Simulation summary

When GaSc4N5 [#119] (in the In4GaN5 lattice) is calculated with DFT-PBEsol, the bulk elastic modulus is 115 GPa. We ran MS2 on ScYLa2O6 [#187] and found that its me* is 0.54 m_0. When Co2Ni13 [#12] is calculated with PET-OMat-S (machine-learned potential), the bulk elastic modulus is 199 GPa. We ran GLLB-SC on CuAlSiTe4 [I-4] and found that its computed min. direct gap is 2.449 eV. We ran DFT-r2SCAN on AlInTi2 [#123] ((100)-plane biaxial strain: -1.6%) and found that its mean atomic volume is 17.1 Å³ per atom. When Mg4HgS5 [#82] is calculated with optB88-vdW, the formation energy from the elements is -1.53 eV per atom. When Ni2Ru2Ge3Si [#6] is calculated with PET-OMat-S (machine-learned potential), the lowest zone-center optical phonon frequency (negative if imaginary) is 97.80 cm^-1. We ran MACE-MPA-0 (machine-learned potential) on Sn5Ge10Pb [#156] and found that its shear modulus (VRH average) is 21.31 GPa, its aggregate Young's modulus Y (VRH) is 56.21 GPa, its elastic constant C11 is 78.90 GPa, its elastic constant C12 is 39.15 GPa, its elastic constant C13 is 32.60 GPa and its elastic constant C33 is 99.43 GPa. When KFr3Br4 [#65] (under uniaxial strain of +3% in the [010] direction, other dimensions fixed) is calculated with rSCAN, the me* is 0.36 m_0. When Ni8Sn3 [C2/m] is calculated with DFT-PBEsol, the density ρ is 9.787 g/cm³, the average distance from each atom to its closest neighbor is 2.551 Å, the lattice parameter a is 8.017 Å, the b lattice parameter is 3.733 Å, the unit cell dimension c is 9.756 Å and the lattice parameter β (conventional cell) is 106.4 °. Measurements on GeF4 (I-43m) find a volume of 16.50 Å³/atom (diffraction). When GeF4 [#15] is calculated with r²SCAN+D3(BJ) (remark: doubtful: two programs disagree under rVV10), the mean atomic volume is 13.9 Å³ per atom. When InYCl6 [#15] is calculated with HSE06+D3(BJ), the computed energy band gap is 5.17 eV.